First-principles data

DFT (PBE) predicts that PbGe3Se4 [Cm] ((010) plane strained biaxially by +2%) has a calculated E_g of 0.75 eV.
PBEsol+D3 gives LiS2O2Cl [Imm2] a formation energy of 0.09 eV per atom.
WC predicts that orthorhombic BTO has a V/N of 12.8 Å³/atom. Experiment gives it a volume of 12.85 Å³/atom (diffraction).
vdW-DF-cx predicts that Fe3Co2Ni [P-3m1] (remark: doubtful: it includes the strain energy of another functional's geometry) has a formation energy of 0.03 eV per atom.
DFT-LDA gives In3AlB2N6 [Cm] a near-Fermi-level density of states (DOS, window half-width ≈ 0.4 eV) of 0.079 states/eV per atom.
PBE+D3(BJ) gives magnesium metagermanate [P4mm] a lowest zone-center optical phonon frequency (negative if imaginary) of -62.44 1/cm, a direction-averaged optical dielectric constant of 3.724, a static refractive index n(0) averaged over directions of 1.930 and a Δn (n_e − n_o) of -0.061. In the lab, MgGeO3 (phase not stated) shows a refractive index of 1.759 (at 589 nm, greatest principal value).
r2SCAN meta-GGA gives MgZrO3 [Cm] a unit-cell edge length a of 15.07 angstrom, a lattice parameter b of 3.211 angstrom, a cell parameter along the c axis of 7.703 angstrom, a density of 4.504 g cm⁻³, a mean NN distance of 2.018 angstrom and a conventional-cell β of 104.0 degrees.
vdW-DF2 gives Ba2CaWS6 [I4/m] ((100) plane strained biaxially by +1%) a V/N of 27.3 Å³/atom.
DFT (PBEsol) gives MgCu2-type CaAl2 a unit-cell edge length a of 7.949 angstrom, a density of 2.487 g cm⁻³, a mean NN distance of 2.972 angstrom, a shortest Al–X distance (X in the first shell) of 2.810 angstrom and a distance from aluminum to the furthest atom in its first coordination sphere of 2.810 angstrom. In experiments on it, a = 8.04 Å (C15 (Cu2Mg type), diffraction) and the density is 2.405 g/cm³ (X-ray density).
rVV10 gives FeSbS2Se2 [P-6m2] (remark: not the ground state) a density of 5.070 g cm⁻³, a mean NN distance of 2.603 angstrom, a unit-cell edge length a of 3.577 angstrom, a cell parameter along the c axis of 11.81 angstrom and an average Sb-site bond length (6 nearest neighbors) of 2.715 angstrom.
DFT (PBEsol) predicts that SrTl [Pm-3m] has a V/N of 32.5 Å³/atom. Experimentally, it has a volume of 32.92 Å³/atom (diffraction).
Stillinger-Weber (force field) gives Zn2SeTe [P-4m2] a V/N of 25.6 Å³/atom.
DFT (PBEsol) predicts that Cd3Se2Te [Cmc21] (+1% biaxial strain in the (010) plane) has a V/N of 30.5 Å³/atom.
PET-OMat-S (machine-learned potential) gives MoRu2Al [Fm-3m] (remark: without LO-TO splitting) a highest Γ-point phonon frequency of 300 1/cm.
DFT (PBEsol) gives an atomically thin sheet of hafnium silicon telluride (biaxial in-plane strain ε = +0.5%) (remark: without LO-TO splitting) a highest Γ-point phonon frequency of 320 1/cm.
DFT-LDA gives barium metal [P6_3/mmc] (remark: doubtful) an average v_F of 2.459 10⁵ m/s.
DFT (PBEsol) gives PtPdSi2 [Pmn2_1] (-1% uniaxial strain parallel to [100]) a distance from platinum to the furthest atom in its first coordination sphere of 2.889 angstrom and an average Poisson strain of 0.402 %.
TASK gives Na3OCl [Pm-3m] (+2% biaxial strain in the (111) plane, other dimensions held) a harmonic mean of the directional hole effective masses of 3.676 m₀.
PET-OMAD-S (machine-learned potential) gives a sheet of MoTe2 (remark: without LO-TO splitting) a highest Γ-point phonon frequency of 293 1/cm.
r2SCAN meta-GGA predicts that Fe3Au [Pm-3m] has a V/N of 13.7 Å³/atom.
DFT (PBEsol) predicts that InGa2Al3Sb6 [Pm] has a unit-cell edge length a of 6.173 angstrom, a lattice parameter b of 4.401 angstrom, a cell parameter along the c axis of 13.20 angstrom, a density of 4.936 g cm⁻³, a mean NN distance of 2.669 angstrom and a conventional-cell β of 90.01 degrees.
DFT-LDA predicts that an atomically thin sheet of VNbS4 (uniaxial ε = -1% along the shortest lattice translation) has a magnetic moment per atom of 0.00 μB/atom.
rigid-ion Morse (force field) gives MgZn4O5 [R3m] (-1.5% biaxial strain in the (0001) plane) a V/N of 11.5 Å³/atom.
DFT-LDA gives In2PSb [R-3m] a formation energy of -0.02 eV per atom.